DFT results

compound  space group  method  remark  volume [Å³ per atom]  lab value
K3HSe2O8  C2/m  PBEsol  -  16  K3HSe2O8 (C2/c): volume 15.53 Å³/atom (diffraction)
Ba<sub>2</sub>PoMnO<sub>6</sub>  Fm-3m  PBEsol  not the ground state  14  -
Hf-Mo-Pb compound Hf<sub>2</sub>MoPb  P4/mmm  PBEsol  -  20  -
LiGaSTe  Cc  HSE06  -  25  -
CuAg<sub>3</sub>Hg<sub>2</sub>Sn<sub>2</sub>S<sub>4</sub>Se<sub>4</sub>  P1  r2SCAN  -  25  -
GaBN<sub>2</sub>  P-4m2  r2SCAN  -  8  -
Ta2Nb5  R-3m  PBEsol  -  18  -
PuP  Fm-3m  r2SCAN  -  23  volume 22.71 Å³/atom (diffraction)
NdSc<sub>3</sub>O<sub>8</sub> (neodymium scandium oxide)  Cm  GAM  -  12  -
eta-uranium trioxide  -  MACE-MPA-0 (machine-learned potential)  -  14  UO3 (Pm-3m): volume 18.06 Å³/atom (diffraction)
Pb<sub>3</sub>Te<sub>2</sub>Br<sub>2</sub>  P-1  PBEsol  -  36  -
Ba-Ir-Ni-Cu compound BaIrNiCu  R3m  PBEsol  -  20  -